First-principles data

crystal & symmetry & system & method & remark & result & experiment \\
\hline
Sc4CdPb & P-6m2 & - & PBEsol & - & average volume per atom 22.4 Å^3/atom & - \\
TaNb2AsO10 & #6 & pressure: 16 GPa & HSE06@PBE & - & calculated bandgap energy 2.19 eV & - \\
K4CrPtF12 & R-3m & +0.5% biaxial strain in the (0001) plane & PBE & - & magnetic moment per atom 0.11 μB/atom & - \\
K3NaCr2O8 & P-3m1 & - & PBE+U & - & average volume per atom 16.7 Å^3/atom & volume 15.96 Å³/atom (diffraction) \\
CaCd2P2 & #164 & pressure: 6 GPa & PBEsol & - & average volume per atom 20.1 Å^3/atom & CaCd2P2 (P-3m1) at ambient pressure: volume 22.28 Å³/atom (diffraction) \\
CoNiGe2 & #31 & biaxial ε∥ = +1%, (001) plane & PET-OMAD-S (machine-learned potential) & - & average volume per atom 13.0 Å^3/atom & - \\
K2TiO3 & #71 & - & PBE+U & - & average electron effective mass 0.99 m0 & - \\
Si2COS & #9 & -0.8% [010] uniaxial strain & WC & - & average electron effective mass 0.61 m0 & - \\
RuCoPd2Si8 & #10 & pressure: 2.5 GPa & PBEsol & - & density of electronic states g(E) within roughly 0.4 eV on either side of the Fermi level 0.284 states/eV per atom & - \\
antiferrodistortive SrTiO3 & - & biaxial ε∥ = -1.2%, (001) plane & PBE & doubtful & hole conductivity effective mass (directional harmonic mean) 1.639 m0 & - \\
Cd5SeTe4 & #139 & -2% [110] uniaxial strain & SevenNet-l3i5 (machine-learned potential) & - & average volume per atom 27.7 Å^3/atom & - \\
BaSrZr2O6 & #225 & - & SevenNet-0+D3(BJ) (machine-learned potential) & - & longitudinal wave speed cL in a polycrystal 7.072 km/s; transverse acoustic velocity vT in polycrystalline form 4.010 km/s; θD from elastic constants 539.8 K & - \\
Sr2ZrTiO6 & P4mm & - & PBE & - & average volume per atom 13.5 Å^3/atom & - \\
CaZn2P2 & P-3m1 & -1.5% biaxial strain in the (10-10) plane & MACE-MPA-0+D3(BJ) (machine-learned potential) & - & min. optical phonon freq. at Γ (imag. as negative) 100.5 1/cm & - \\
HfTa3C4 & #12 & - & PET-OMat-S (machine-learned potential) & without LO-TO splitting & highest Γ-point phonon frequency 679 1/cm & - \\
HfTi2Nb3N6 & #12 & -2% [001] uniaxial strain & PBE & - & calculated bandgap energy 0.00 eV & - \\
GeSi3 & #44 & biaxial ε∥ = +1.5%, (010) plane & r2SCAN & - & strain energy 6.330 meV per atom; average in-plane normal stress (+ tensile, − compressive) 3.273 GPa & - \\
TiNbV2N4 & #156 & - & PBE & - & average volume per atom 11.2 Å^3/atom & - \\
Li7Pb2 & #65 & +1.5% [100] uniaxial strain & r2SCAN & - & density of electronic states g(E) within roughly 0.4 eV on either side of the Fermi level 0.181 states/eV per atom & - \\
TaTi3Si3Ge & #6 & - & rSCAN & - & density of electronic states g(E) within roughly 0.2 eV on either side of the Fermi level 0.544 states/eV per atom & - \\
NaNiTi2O6 & #21 & - & r2SCAN & - & magnetic moment per atom 0.30 μB/atom & - \\
In3GaSe3S & - & free-standing 2D crystal & PBEsol & - & average electron effective mass 0.18 m0 & - \\
WNb & #65 & - & PBE & - & ρ 13.60 g cm⁻³; avg. NN distance rNN 2.795 angstrom; cell length a 3.235 angstrom; b-axis length 4.559 angstrom; unit-cell parameter c 4.582 angstrom; average nearest-neighbor distance at the 8-coordinate Nb site 2.800 angstrom & - \\
NbN & Fm-3m & - & PBEsol & - & average volume per atom 10.5 Å^3/atom & volume 10.47 Å³/atom (diffraction) \\
gamma-CuCl & - & - & PBE & - & average electron effective mass 0.22 m0 & electron mass 0.42 m_e (zinc blende) \\
TaVMoSi6 & P2 & - & PBE & - & formation energy -0.46 eV atom⁻¹ & - \\
NaSbSe2 & R-3m & on the lattice of NaAsSe2 & r2SCAN & - & K0 66 GPa & - \\
HgGaSeTe & #123 & - & PBE & - & density of electronic states g(E) within roughly 0.2 eV on either side of the Fermi level 0.407 states/eV per atom; mean carrier speed at the Fermi energy 7.986 10⁵ m/s & - \\
HfNiGeSi & #31 & biaxial ε∥ = +2.4%, (010) plane & r2SCAN & - & density of electronic states g(E) within roughly 0.2 eV on either side of the Fermi level 0.342 states/eV per atom & - \\
Ge2InSbTe5 & #156 & +1% strain along the [11-20] axis, no transverse cell relaxation & LDA & - & density of electronic states g(E) within roughly 0.2 eV on either side of the Fermi level 0.320 states/eV per atom & - \\
Ga2InN3 & P-3m1 & -2% uniaxial strain along [11-20] & LDA & doubtful: the gap is so narrow that the bands may be crossed or inverted & calculated smallest direct gap 0.959 eV & - \\
W3SnS4Se4 & Pmm2 & - & vdW-DF-cx & - & average volume per atom 20.9 Å^3/atom & - \\